NbS3SeW (C2/m), 2D sheet, layer count 1
functional: vdW-DF-C09
remark: doubtful: it includes the strain energy of another functional's geometry
formation energy per atom: -0.98 eV atom⁻¹

sulvanite-type copper tantalum selenide
functional: rSCAN
remark: doubtful: it includes the strain energy of another functional's geometry
formation energy per atom: -0.60 eV atom⁻¹

Mg2O4Pb (Fd-3m)
functional: DFT-LDA
formation energy per atom: -2.30 eV atom⁻¹

orthorhombic platinum silicide
functional: DFT (PBE)
formation energy per atom: -0.67 eV atom⁻¹
experiment: formation enthalpy -120 kJ/mol (298.15 K)

Cs4NaAgTa2S8 (F222)
functional: DFT (PBE)
remark: doubtful: it includes the strain energy of another functional's geometry
formation energy per atom: -1.17 eV atom⁻¹

CoMo3Ta3W2 (R3)
functional: DFT (PBE)
formation energy per atom: 0.01 eV atom⁻¹

α-cesium lead triiodide
functional: r2SCAN meta-GGA
formation energy per atom: -1.31 eV atom⁻¹
experiment: CsPbI3 (Pnma): formation enthalpy -538.9 kJ/mol, or -1.117 eV/atom (solution calorimetry in DMSO)

C14 Be2V (P63/mmc)
functional: DFT (PBE)
remark: doubtful: it includes the strain energy of another functional's geometry
formation energy per atom: -0.27 eV atom⁻¹

GeO8Si2Sn (C2)
functional: SevenNet-l3i5 (machine-learned potential)
formation energy per atom: -2.11 eV atom⁻¹

Cu2MnGeS4 (Pmn21)
functional: r2SCAN meta-GGA
formation energy per atom: -0.61 eV atom⁻¹

Y2Sc3In3N8 (Cmm2)
functional: DFT (PBE)
formation energy per atom: -0.96 eV atom⁻¹

Ge2BiSbTe5 (Cm)
functional: SevenNet-l3i5 (machine-learned potential)
formation energy per atom: -0.10 eV atom⁻¹

Ga3PSb2 (Imm2)
functional: DFT (PBEsol)
remark: doubtful: it includes the strain energy of another functional's geometry
formation energy per atom: -0.18 eV atom⁻¹

thortveitite-type indium germanate
functional: DFT (PBEsol)
formation energy per atom: -1.72 eV atom⁻¹

Ge2HfSi2Ti (F222)
functional: r2SCAN meta-GGA
formation energy per atom: -0.42 eV atom⁻¹

Ge2S5Sc2 (P-3m1), 2D sheet, layer count 1
functional: DFT-LDA
formation energy per atom: -1.26 eV atom⁻¹

Ge2Si6TaTi3 (C2)
functional: r2SCAN meta-GGA
formation energy per atom: -0.46 eV atom⁻¹

TlGaSeTe (Fmmm)
functional: DFT (PBE)
remark: doubtful: it includes the strain energy of another functional's geometry
formation energy per atom: -0.44 eV atom⁻¹

InGa4Al3Sb6As2 (Pm)
functional: PET-OMat-S (machine-learned potential)
formation energy per atom: -0.18 eV atom⁻¹

ordered Sn0.5Ge0.5Se (P21/m), 2D sheet, layer count 1
functional: rev-vdW-DF2
formation energy per atom: -0.28 eV atom⁻¹

AlCs2GaS4 (C2)
functional: SevenNet-l3i5 (machine-learned potential)
formation energy per atom: -1.22 eV atom⁻¹

Ba2HfO9SrTi2 (Cmmm)
functional: DFT-LDA
remark: doubtful: it includes the strain energy of another functional's geometry
formation energy per atom: -3.54 eV atom⁻¹

WSTe (Pm)
functional: optB88-vdW
formation energy per atom: -0.39 eV atom⁻¹

defect stannite zinc thiogallate
functional: MACE-MPA-0 (machine-learned potential)
formation energy per atom: -0.73 eV atom⁻¹